Simulation summary

| Formula | Space group | Method | V/N [Å^3/atom] | lab value |
|---|---|---|---|---|
| layered LiCoO2 | R-3m | WC | 8 | volume 8.04 Å³/atom (298 K, diffraction) |